First-principles data

Ge1 Nd1 Si1 (Imma), -4.5% biaxial strain parallel to (001)
functional: DFT (LDA)
maximum atom-resolved spin moment: 3.233 μ_B

CsCoCl3 (P63/mmc), spins ferromagnetic
functional: DFT (PBE)
mean atomic volume: 28 Å³ per atom
experiment: CsCoCl3 (P63/mmc): volume = 27.09 Å³/atom (diffraction)

Al7 As1 P6 (R3m)
functional: DFT (PBEsol)
ρ: 2.568 g/cm3
mean NN distance: 2.372 angstrom
cell parameter a: 3.888 angstrom
c: 66.65 angstrom
mean bond length between the Al site and its 4 nearest neighbours: 2.381 angstrom

iron(III) bromide (FeBr₃) (R-3)
functional: rev-vdW-DF2
remark: not the ground state
theoretical E_g: 0.0 eV

Bi2 Ca1 Mg2 (P-3m1)
functional: PBEsol+D3
mean atomic volume: 29 Å³ per atom
experiment: volume = 29.57 Å³/atom (173 K, diffraction)

cesium antimonide (Cs₃Sb) (P6₃/mmc)
functional: DFT (PBEsol)
remark: doubtful
density of states within about 0.2 eV of the Fermi energy: 0.176 states/eV per atom

magnesite (magnesium carbonate) (R-3c)
functional: WC
mean atomic volume: 9 Å³ per atom
experiment: volume = 9.30 Å³/atom (diffraction)

TiNbO4 (P21), on the lattice of YNbO4
functional: DFT (PBEsol)
mean NN distance: 1.947 angstrom
mean bond length between the Ti site and its 7 nearest neighbours: 2.233 angstrom

Mg1 O7 Zn6 (C2/m), uniaxial [010] strain of -1.2%
functional: DFT (PBE)
theoretical E_g: 1.2 eV

4H-silicon carbide, input structure in space group P63mc
functional: PET-OMAD-S (machine-learned potential)
enthalpy of formation: -0.3 eV per atom
experiment: formation enthalpy = -66.6 kJ/mol (4H)

Al1 Ga1 O3 (R32)
functional: DFT (PBE)
enthalpy of formation: -2.4 eV per atom

Bi1 In5 Sb4 (R3m), at the lattice parameters of Ga₅Sb₄Bi
functional: DFT (PBE)
mean NN distance: 2.705 angstrom
mean bond length between the In site and its 4 nearest neighbours: 2.712 angstrom

Mo1 S10 Ti2 W2, two-dimensional structure
functional: optB88-vdW
ionization potential: 6.3 eV

B2 nickel monoaluminide (Pm-3m), -2% biaxial strain parallel to (110)
functional: PET-MAD-S 1.6 (machine-learned potential)
strain energy: 10.20 meV per atom
average in-plane stress (σ_xx + σ_yy)/2 (tensile > 0): -7.285 GPa

cesium lead iodide (CsPbI₃) (Pm-3m)
functional: DFT (LDA)
C44: 3.56 GPa
isotropic Poisson ratio (VRH): 0.321
polycrystalline longitudinal elastic wave velocity v_l: 2.468 km s⁻¹
polycrystalline shear wave velocity: 1.268 km s⁻¹
Debye temperature (elastic): 117.9 K

C1 Ge1 Si2 (Pmn2₁), +1.5% biaxial strain parallel to (001)
functional: PET-MAD-S 1.6 (machine-learned potential)
mean atomic volume: 15 Å³ per atom

Hf1 S3 Se1 Zr1 (P3m1), +2% axial strain along [0001] at fixed cross-section
functional: HSE06@PBE
theoretical E_g: 1.2 eV

WMo3N4 (Fmm2), +0.8% uniaxial strain along [010]
functional: DFT (PBEsol)
distance from molybdenum to the furthest atom in its first coordination sphere: 2.199 angstrom
average Poisson strain: -0.185 %

Hf3ZrTi2N6 (Pm), -0.75% biaxial strain in the (001) plane
functional: DFT (PBE)
cell parameter a: 5.431 angstrom
length of lattice vector b: 3.133 angstrom
c: 7.778 angstrom
ρ: 10.12 g/cm3
mean NN distance: 2.194 angstrom
shortest Ti nearest-neighbour distance: 2.167 angstrom

Al1 Cu6 Ga1 (Pmm2)
functional: DFT (PBE)
mean atomic volume: 13 Å³ per atom

alpha-quartz silica (P3₂21)
functional: HSE06@PBE
theoretical lowest direct bandgap: 7.968 eV
experiment: SiO2 (P42/mnm): optical gap = 8.75 eV (single crystal, 290 K, optical absorption threshold)

Hf1 N3 Ti1 V1 (P3m1), at the lattice parameters of HfZrTiN₃
functional: SCAN
density of states within about 0.2 eV of the Fermi energy: 0.539 states/eV per atom

Ca3AsSb (Pm-3m)
functional: rSCAN
mean atomic volume: 33 Å³ per atom

Li2 Mn1 O8 Ta3 (R3m)
functional: hybrid DFT (HSE06)
theoretical E_g: 0.0 eV